First-principles data

## BaScGaTe4 (space group P-42m, tetragonal)
MACE-MPA-0 (machine-learned potential) results
volume: 38 Å³/atom

## KScSTe (space group R3m, rhombohedral)
TM results
volume: 27 Å³/atom

## W2Nb (space group Cmcm, orthorhombic), +1.2% biaxial strain in the (100) plane
PET-OMAD-S (machine-learned potential) results
volume: 16 Å³/atom

## CdBe4S2Se3 (space group Imm2, orthorhombic)
PET-OMat-S (machine-learned potential) results
volume: 18 Å³/atom

## W2Al (space group I4/mmm)
HSEsol+SOC results
volume: 15 Å³/atom

## VTi2SiC4 (space group P3m1, trigonal), -0.5% uniaxial strain along [11-20]
HSE results
volume: 12 Å³/atom

## KRbLi2ZrTe4 (space group P2)
GGA-PBEsol results
volume: 34 Å³/atom

## Ti5Al2 (space group C2/m, monoclinic), at 3 GPa
EAM (force field) results
remark: doubtful: it relaxed to a cell whose proportions differ from the given one's by over 8%
volume: 17 Å³/atom

## Al3P2As (space group P3m1, trigonal), +0.75% biaxial strain in the (0001) plane
PET-OMat-S (machine-learned potential) results
volume: 22 Å³/atom

## NiRhCo8 (space group P4/m, tetragonal)
r²SCAN results
volume: 11 Å³/atom

## GeS2-II
r²SCAN+rVV10 results
volume: 23 Å³/atom
measured: volume = 22.88 Å³/atom (diffraction)

## Si5C2Ge3 (space group Cm, monoclinic)
r²SCAN+rVV10 results
volume: 16 Å³/atom

## zinc-blende AlSb
r²SCAN results
volume: 30 Å³/atom
measured: volume = 28.86 Å³/atom (diffraction)

## LaPd2Sb (space group R-3m)
GGA-PBEsol results
volume: 22 Å³/atom

## monoclinic beta-MoO3
BEEF-vdW results
volume: 14 Å³/atom
measured: MoO3 (Pnma): volume = 12.68 Å³/atom (diffraction)

## SrNiSn2Si (space group I4mm, tetragonal)
PET-OMat-S (machine-learned potential) results
volume: 22 Å³/atom

## MnIn (space group P6/mmm, hexagonal)
SCAN+rVV10 results
volume: 21 Å³/atom

## Sn3Ge3Pb4 (space group R3m, rhombohedral)
r²SCAN results
volume: 34 Å³/atom

## V2Pt3Zn (space group P4/mmm, tetragonal), -1.5% uniaxial strain along [001]
r²SCAN results
volume: 14 Å³/atom

## BaCaMg (space group P4/nmm, tetragonal)
PET-OMAD-S (machine-learned potential) results
volume: 39 Å³/atom

## Sc2ZrPd3 (space group Immm, orthorhombic)
GGA-PBEsol results
volume: 18 Å³/atom

## Mg2Zn2STe3 (space group Pmm2, orthorhombic)
LDA results
volume: 27 Å³/atom

## Ba5SrZn2 (space group I4/mmm, tetragonal)
r²SCAN results
volume: 48 Å³/atom

## KLiMg3O4 (space group Cm, monoclinic)
LDA results
volume: 12 Å³/atom

## Nb5Ru (space group P4/mmm, tetragonal)
rVV10 results
volume: 18 Å³/atom

## K2Na2Cu4TeSe3 (space group Cm, monoclinic)
PET-OMAD-S+D3(BJ) (machine-learned potential) results
volume: 21 Å³/atom

## tetragonal PbTiO3 (space group P4mm), -1.2% uniaxial strain along [100]
GGA-PBEsol results
volume: 13 Å³/atom
measured: unstrained PbTiO3 (P4mm): volume = 12.66 Å³/atom (90 K, diffraction)

## CdPb3S3Se (space group R3m, rhombohedral)
HSE results
volume: 26 Å³/atom

## CaRu2Al3 (space group P4/mmm)
GGA-PBEsol results
volume: 16 Å³/atom

## In2Ga2SbAs3 (space group P4mm, tetragonal)
PET-OMAD-S (machine-learned potential) results
volume: 22 Å³/atom

## Nb2Ta (space group C2/m), +1% uniaxial strain along [100]
rev-vdW-DF2 results
volume: 18 Å³/atom

## Cu3AsTe4 (space group P-43m, cubic), at 0.5 GPa
mBEEF results
volume: 26 Å³/atom